[HSE12] 3R-molybdenum diselenide, +2% uniaxial strain along [0001]: calculated band gap = 1.8 eV [experimental value: MoSe2 (R3m): optical gap = 1.54 eV (nanostructure, 1 layer, photoluminescence)]
[PBEsol] thortveitite-type manganese pyroarsenate, spins alternating (001) planes: volume = 13 Å3/atom [experimental value: Mn2As2O7 (C2/m): volume = 12.57 Å³/atom (295 K, diffraction)]
[LDA+U] trigonal NiAgB2F8 (P-3m1) (remark: doubtful: the average over energy may be far from the value at the Fermi level itself, and can even change the other way): D(E) averaged from about 0.4 eV below to about 0.4 eV above E_F = 0.313 states/eV per atom
[HSE06] rhombohedral Hf2Mn3Ga (R-3m), at 5 GPa: D(E) averaged from about 0.2 eV below to about 0.2 eV above E_F = 0.491 states/eV per atom
[r2SCAN] rhombohedral GaAl3P3As (R3m): electron effective mass = 0.33 m₀
[SevenNet-0 (machine-learned potential)] Y3PdNiCuGa3 (P-6) (remark: doubtful: it relaxed to a cell whose proportions differ from the given one's by over 8%): C44 = 22.76 GPa, isotropic Poisson ratio (VRH) = 0.418, isotropic aggregate V_P = 4.037 km/s, transverse sound velocity v_t of the polycrystalline aggregate = 1.519 km/s, θ_D from the mean sound velocity = 192.1 K
[PET-OMAD-S+D3(BJ) (machine-learned potential)] triclinic C12H10N2Te2 (P1): lowest zone-center optical phonon frequency (negative if imaginary) = 45.82 cm⁻¹
[PBEsol] orthorhombic red lead (Pbam), -0.5% biaxial strain in the (001) plane: volume = 16 Å3/atom [experimental value: unstrained Pb3O4 (P42/mbc): volume = 18.20 Å³/atom (293 K, diffraction)]
[PBEsol] tetragonal Co3Ni4 (I4/mmm), +0.8% uniaxial strain along [001]: a-axis lattice constant = 2.431 angstrom, unit-cell edge length c = 24.57 angstrom, ρ = 9.411 g/cc, avg. NN distance r_NN = 2.431 angstrom, minimum distance from Co to its nearest neighbors = 2.431 angstrom, maximum first-shell Co–neighbour separation r_max = 2.450 angstrom
[DD-PBE0] post-perovskite MgGeO3 (Cmcm), at 8 GPa: calculated direct band gap = 6.123 eV [experimental value: MgGeO3 (Pbca) at ambient pressure: optical gap = 5.68 eV (polycrystal, 295 K, diffuse reflectance)]
[PBEsol] tetragonal La2Pt3ZnSn4 (P-4m2), +3% biaxial strain in the (001) plane (remark: doubtful): elastic strain energy = 10.51 meV per atom
[MACE-MPA-0 (machine-learned potential)] monoclinic Fe7Ga3 (C2/m): bulk elastic modulus = 142 GPa
[PBEsol] orthorhombic Ca3Mn2CoRu3As6 (F222), on the lattice of Ca3Mn2CoRu3P6: avg. NN distance r_NN = 2.448 angstrom, average first-shell bond length around the As site = 2.323 angstrom
[HSE06] orthorhombic KNp2Te6 (Immm): calculated band gap = 0.0 eV
[PBEsol] orthorhombic Ni5Ge (Cmmm): magnetization M = 0.2 μB per atom
[PET-OMat-S (machine-learned potential)] tetragonal AgLiCdSiSe4 (I-4): Voigt–Reuss–Hill shear modulus = 16.39 GPa, E_Hill = 43.17 GPa, C11 = 55.63 GPa, C12 = 35.68 GPa, C13 = 30.38 GPa, C33 = 50.66 GPa